At the DFT-PBE level, ScZrTe<sub>4</sub> (space group No. 10) shows a calculated band gap of 0.00 eV.
According to DFT-r2SCAN, MoSe2: monolayer MoSe2 with 1 F, 1 Mo and 1 O added, and 1 Se removed, structure 8ea8a0 has an energy from the start of -0.64 eV.
According to HSE (33% exact exchange) with PBEsol spin-orbit shift, InAs–GaAs mixed crystal with 47% GaAs and Be impurities at a density of 10^19.15 cm⁻³ (growth conditions: 900 °C, anion share 0.58) has an acceptor level of 0.0178 eV.
At the DFT-r2SCAN level, Tb<sub>5</sub>Ni<sub>2</sub>In (space group No. 65) (remark: 4f levels left out) shows a calculated band gap of 0.00 eV.
At the DFT-r2SCAN level, antifluorite potassium sulfide shows a volume of 33.9 Å³/atom. As measured, it has a volume of 33.65 Å³/atom (diffraction).
At the HSE06 with PBE spin-orbit shift and PBE potential alignment level, Ga<sub>3</sub>InAs<sub>4</sub> strained by +0% and capped with GaAs, cation layer first (remark: positive if it keeps its carrier in the second material) shows a conduction band offset of 0.189 eV.
According to r2SCAN+rVV10, MgZnSnSe4 (space group I-4) has a formation energy of -0.80 eV/atom.
According to DFT-HSE06, SrCuScTe<sub>3</sub> (space group No. 63) has a calculated band gap of 0.91 eV.
At the DFT code (r2SCAN) level, Si, doped with 10^17.15 cm⁻³ In, grown at 1050 °C (remark: in holes, at the solubility limit) shows a log10 of the doping limit per cm³ of 17.66.
At the DFT-PBE level, Pt<sub>2</sub>TiAl (space group No. 225) shows a formation energy of -0.92 eV/atom.
According to DFT-r2SCAN, Dy3RuPt2Sn3 (space group P-62m) has a volume of 21.2 Å³/atom.
At the DFT code (r2SCAN) level, Sn in +3% strained Si(001) in the presence of As (Δμ = −0.08 eV) shows a clearing potential of -0.908 eV, a mean surface stress of 2.01 N/m, a distance to a phase boundary of 0.77 eV and a segregation energy of -0.488 eV.
According to DFT-r2SCAN, AlVMoO<sub>7</sub> (space group No. 4) has a magnetic moment of 0.00 μB/atom.
At the r2SCAN+rVV10 level, YOF (yttrium oxyfluoride) (space group No. 166) shows a formation energy of -4.14 eV/atom. In experiments on it, the formation enthalpy is -1235 kJ/mol, or -4.266 eV/atom (powder, 298 K, oxide melt drop solution calorimetry).
At the VASP (PBE) and PyCCE level, NV⁻ in diamond with back Si+Si+Si at (+2, +2, 0)% strain, 2.4% ¹³C and 4.7% ²⁹Si shows a contact coupling a of ¹³C at C1 of 84.6 MHz, a nuclear memories per centre of 0.731, a Ramsey time T2* of 1.28 µs and a Hahn-echo time T2 of 0.437 ms.
According to VASP (PBEsol), c-GaN with 10^15.5 cm⁻³ of Mg incorporated during growth (850 °C, anion share 1, 10^0 bar hydrogen) and a subsequent anneal at 850 °C (remark: hydrogen from H2 or its compound with the anion, whichever gives it the lower chemical potential) has an acceptor level of 0.127 eV.